crystal, symmetry, method, remark, V/N [Å³ per atom], expt.
AuIn, Pm, r²SCAN, -, 22, -
open-framework Si (Si24), Cmcm, PBE+D2, -, 21, "Si (Fd-3m): volume 20.02 Å³/atom (298 K, diffraction)"
BaZrPI, R3m, PBEsol, -, 28, -
W, -, PBE, -, 16, "volume 15.85 Å³/atom (298 K, diffraction)"
HfZrTi2O8, Cm, PBEsol, -, 13, -
γ-P3N5, Imm2, LDA, -, 9, volume 9.25 Å³/atom (diffraction)
CaZn2Ge2, P4/nmm, PET-OMAD-S (machine-learned potential), -, 19, CaZn2Ge2 (I4/mmm): volume 19.23 Å³/atom (diffraction)
Te2TiO6, P21/c, PBEsol, -, 16, -
LuGe2NbO8, I-4m2, r²SCAN, -, 12, -
Mg4SiGe3N8, P1, PET-MAD-S 1.6 (machine-learned potential), -, 11, -
Cd3Se2S, Cmc21, LDA, -, 26, -
Fe, Fm-3m, PBE, doubtful, 10, "Fe (Im-3m): volume 11.78 Å³/atom (298 K, diffraction)"
Mg, R-3m, PBE, -, 23, Mg (P63/mmc): volume 23.24 Å³/atom (diffraction)
In2Ga2As3P, Pm, PBE+D3, -, 25, -
Ga2AlInO6, Cm, MACE-MPA-0 (machine-learned potential), -, 12, -
Ga2Al2As3Sb, R3m, PBE, -, 25, -
Si4Ge3C, P-43m, PBE+D2, -, 18, -
P-AuBr, -, PBE+D3(BJ), -, 27, volume 28.02 Å³/atom (diffraction)
Cs4SnTe2S2, Cmm2, PBEsol, -, 43, -
orthorhombic MgSiN2, -, MACE-MPA-0 (machine-learned potential), -, 11, -
C3Si5, R3m, PBE, -, 12, -
Mg4Ir10CoNiB4, P4/m, PET-OMat-S (machine-learned potential), -, 13, -
fluorite CdF2, -, r²SCAN, -, 13, volume 13.03 Å³/atom (diffraction)
SrCa2La, P4/mmm, r²SCAN, -, 44, -
Ag5NiSn2, Pmm2, LDA, -, 17, -
Cu4Br3Cl, P-43m, GFN1-xTB (tight binding), -, 24, -
vacancy-ordered double perovskite Cs2SnCl6, -, PBEsol, -, 31, volume 30.78 Å³/atom (diffraction)
rock-salt ZrC, Fm-3m, r²SCAN, -, 13, "volume 12.98 Å³/atom (298 K, diffraction)"
tetragonal LaC2, I4/mmm, PBE, -, 17, volume 16.95 Å³/atom (diffraction)
rock-salt ScN, Fm-3m, PBEsol, -, 11, volume 10.94 Å³/atom (diffraction)
TaNb2Ru9, P-3m1, SevenNet-0 (machine-learned potential), -, 15, -
CsK2Cl3, C2/m, LDA, -, 27, -